Computed values

| Formula | Space group | Case | Theory | Remark | Result | expt. |
|---|---|---|---|---|---|---|
| NiVAsO₆ | Cc | - | PBEsol | - | largest on-site spin moment 1.496 μB | - |
| Ni₃Cu₃In₂ | R3̄m | - | PBE | - | ρ_calc 9.020 g cm⁻³; mean nearest-neighbor separation 2.600 Å; a 4.247 Å; c-axis length 21.09 Å; mean In-site bond distance (CN = 14) 2.786 Å | - |
| ZnSn3O4 | P4mm | at 4.5 GPa | LDA | - | average electron effective mass 0.44 mₑ | - |
| GaAlNAs | P3m1 | ε_biax = -2% in the (0001) plane | PBE | - | average DOS within approximately ±0.4 eV of the Fermi level 0.131 states/eV per atom; energy relative to the unstrained structure 7.571 meV atom⁻¹; mean in-plane stress (negative in compression) -3.657 GPa | - |
| TiNb₂TaC₄ | P2/m | ε_biax = +2.4% in the (100) plane | PET-OMat-S (machine-learned potential) | - | average volume per atom 11 A^3/atom | - |
| B2 TiAl | - | - | LDA | - | average DOS within approximately ±0.2 eV of the Fermi level 1.148 states/eV per atom; mean Fermi velocity ⟨vF⟩ 2.648 10⁵ m/s; E − E(P6̄m2) -17.93 meV atom⁻¹ | - |
| Ag6AlAs | Pmm2 | - | MACE-MPA-0 (machine-learned potential) | - | formation energy 0.0 eV/atom | - |
| MnFePtNi | P4mm | -2.4% biaxial strain in (110), no Poisson relaxation | revTPSS | - | net magnetization 1.8 μ_B/atom | - |
| Ni₃CuAl₄ | R3̄m | +2% biaxial strain in (0001), no Poisson relaxation | PBEsol | - | mean nearest-neighbor separation 2.475 Å; shortest Cu nearest-neighbour distance 2.539 Å; first-shell Cu bond distance (max.) 2.554 Å | - |
| ordered Zr₀.₅Ti₀.₅C | R3̄m | - | PBEsol | - | average DOS within approximately ±0.2 eV of the Fermi level 0.155 states/eV per atom; mean Fermi velocity ⟨vF⟩ 5.370 10⁵ m/s | - |
| NbCl₄ | C2/m | 1 GPa | r2SCAN | - | calculated energy gap 1.2 eV | - |
| Ni₃Au | Pm3̄m | - | revPBE | - | average volume per atom 13 A^3/atom | - |
| CsBa₂PBr₂ | P6̄m2 | - | SevenNet-l3i5 (machine-learned potential) | - | elastic stiffness c44 9.45 GPa; Poisson's ratio from the Hill-averaged bulk and shear moduli 0.294; vL (polycrystal) 2.954 km s⁻¹; polycrystalline transverse sound velocity 1.594 km s⁻¹; Debye temperature from elastic wave velocities 153.0 K | - |
| ordered Hf₀.₅Zr₀.₅NbO₄ | P4̄m2 | +3% biaxial strain in (001), no Poisson relaxation | r2SCAN | doubtful | average DOS within approximately ±0.4 eV of the Fermi level 0.494 states/eV per atom | - |
| GaB₅P₃As₃ | P3m1 | - | PBEsol | - | average volume per atom 14 A^3/atom | - |
| ZrCo6Ge6 | P6/mmm | -0.8% biaxial strain in the (11-20) plane | WC | - | average DOS within approximately ±0.4 eV of the Fermi level 0.749 states/eV per atom; energy relative to the unstrained structure 2.314 meV atom⁻¹; mean in-plane stress (negative in compression) -3.651 GPa | - |
| WCrO₆ | P4/mmm | ε_biax = -1% in the (001) plane | PBE | - | mean in-plane stress (negative in compression) -6.019 GPa | - |
| ScAlAs₂ | R3m | - | PBE | - | ρ_calc 3.527 g cm⁻³; mean nearest-neighbor separation 2.527 Å; a 4.138 Å; c-axis length 21.12 Å; mean As-site bond distance (CN = 4) 2.572 Å | - |
| Ti₂HfCN₂ | P3m1 | under uniaxial strain of +3% in the [0001] direction, other dimensions fixed | PET-OMAD-S (machine-learned potential) | - | energy relative to the unstrained structure 11.98 meV atom⁻¹; uniaxial stress (tension positive) 12.32 GPa | - |
| Cs₂AgScF₆ | Fm3̄m | - | PBE | - | G_VRH 14.63 GPa; modulus of elasticity (Hill average) 39.41 GPa; elastic stiffness c11 62.83 GPa; elastic stiffness c12 33.14 GPa; elastic stiffness c44 14.48 GPa | - |
| Li7SbO6 | R3 | +1.2% shear strain between [1-100] and [11-20] | RPBE | - | calculated Eg (direct) 2.951 eV | - |
| ordered Sn₀.₅Ge₀.₅Bi₂Te₄ | - | 2D sheet, uniaxially strained by +2% along a shortest lattice vector | HSE06 | - | electron affinity (EA) 4.3 eV | - |
| ordered HfS₀.₅Se₁.₅ | P3m1 | - | HSE06@PBE | - | calculated Eg (direct) 2.130 eV | HfS0.5Se1.5 (alloy, P-3m1): band gap 1.35 eV (300 K, optical absorption edge) |
| FeCo₂Pt₄ | R3̄m | - | PET-OMat-S (machine-learned potential) | - | average volume per atom 14 A^3/atom | - |